Crystal, Symmetry, System, experimental value, Method, Calculated E_gap [eV]
wurtzite cadmium(II) selenide, "P63mc, hexagonal", -, band gap = 1.7 eV (hexagonal), optB88-vdW, 0.55
ordered W0.5Mo0.5O3, "P4mm, tetragonal", -1% biaxial strain in the (001) plane, -, HSE06@PBE, 1.81
NbWV2O8 (niobium tungsten vanadium oxide), "Cmm2, orthorhombic", spins ferromagnetic, -, PBEsol, 0.00
WSSe, "P-6m2, hexagonal", P-6m2 order with 0% unlike pairs, "WSSe (P3m1): optical gap = 1.89 eV (film, 1 layer, 4 K, reflectance contrast and photoluminescence)", r2SCAN, 0.92
Cu3Au3Sn2 intermetallic, "P-6m2, hexagonal", -, -, PW91, 0.00
GaAlAs2, P3m1, at 1 GPa, -, PBE0@PBE, 2.31
NaBiHf2O6 (sodium bismuth hafnium oxide), "Fm-3m, cubic", -, -, HSE03, 1.95
Ni8Ge3Si, Pmm2, "+1.5% uniaxial strain along [010], other dimensions held", -, r2SCAN, 0.00
Na3LiNb4O12, C2, +0.75% biaxial strain in the (001) plane, -, HSE06@PBE, 5.70
ilmenite-type LN, -, -, "LiNbO3 (trigonal, R3c): band gap = 4.2 eV (single crystal)", GW (G0W0 from PBE), 5.74
Mn3Cu2O5 (manganese copper oxide), "R-3m, rhombohedral", -, -, PBE+U, 0.00
ZnSn3O4 (zinc tin oxide), "P4mm, tetragonal", -, -, HSE06@PBE, 1.88
ordered In0.5Ga0.5As0.5Sb0.5, "P3m1, trigonal", -, -, HSEsol, 0.36
TlAlF4, I4/mcm, -0.75% biaxial strain in the (110) plane, -, PBEsol, 4.08
W3Mo2CrN6, C2/m, -, -, PBE, 0.00
ordered Hf0.5Ti0.5MoC2, "C2/m, monoclinic", -, -, PBE, 0.00